In the lab, Ca3SnO (Pm-3m) shows a volume of 22.59 Å³/atom (diffraction). When cubic antiperovskite Ca3SnO is calculated with PBE, the volume is 22.7 Å³/atom.
When Ge3 Ni3 Ta1 Ti2 (space group Amm2) is calculated with PBE, the volume is 14.2 Å³/atom.
We ran PBEsol on the (100) surface plane of Ga1 N3 Sc2 (space group Cmc2_1) (16.1 Å film) and found that its surface energy is 1.58 J/m2.
Experimentally, bulk AlAs (F-43m) has a smallest direct gap of 3.02 eV (at room temperature). When the (110) surface plane of cubic AlAs (10.0 Å film) is calculated with HSE06@PBE, the calculated smallest direct gap is 1.950 eV.
We ran AM05 on the (100) surface plane of Bi1 In5 Sb4 (space group Imm2) (7.0 Å film) and found that its ionization potential is 4.33 eV.
When tellurium incorporated on the phosphorus sublattice (TeP) in Al3 As2 P1 (space group Imm2) (1 in 5) is calculated with LDA, the lattice constant a is 3.964 Å, the lattice constant b is 11.91 Å, the lattice constant c is 5.589 Å, the mean distance from the doped site to its 4 nearest neighbours is 2.664 Å and the change in volume per atom is 1.893 %.
Measurements on bulk GaN (P63mc) find a band gap of 3.36 eV (300 K, direct). When the (10-10) surface of wurtzite GaN (space group P63mc) (8.3 Å film) is calculated with PBE0@PBE, the calculated band gap is 3.57 eV.
When undoped Ga1 In1 O3 (β-Ga2O3 type, C2/m) is measured, the band gap is 3.3 eV (approximate). We ran LDA on a neutral indium vacancy (VIn) in Ga1 In1 O3 (space group R3c) (40-atom cell) and found that its calculated widest gap near the Fermi level is 1.909 eV and its calculated gap between filled and empty levels is 0.000 eV.
When the (010) surface plane of Ge1 O4 Pb1 (space group Cmmm) (10.3 Å film) is calculated with revPBE+D3(BJ) (remark: doubtful: the gap is so narrow that the bands may be crossed or inverted), the calculated band gap is 0.11 eV.
When a 2D form of Ga2 In1 Te3 is calculated with r2SCAN, the mean distance to the nearest neighbour is 2.612 Å, the height between the outermost atoms is 5.145 Å, the lattice constant a is 7.223 Å, the mean distance from Ga to its 4 nearest neighbours is 2.640 Å and the mean distance from In to its 4 nearest neighbours is 2.792 Å.
In experiments on the (110) surface of InSb (F-43m), the ionisation energy is 4.77 eV (single crystal, (110) face, photoelectric threshold). When the (110) surface of zinc-blende InSb (space group F-43m) (7.0 Å film) is calculated with r2SCAN, the ionization potential is 4.80 eV.
We ran PET-OMat-S (machine-learned potential) on the (100) surface plane of Al1 In2 Sb3 (space group I-4m2) (6.8 Å film) and found that its surface energy is 0.42 J/m2.